How well do first-principles methods describe demartinite (K2SiF6)?

Volume: calculated: DFT-HSE06 14.54 Å³/atom; DFT-PBE 15.07 Å³/atom | measured: 14.16 Å³/atom (diffraction)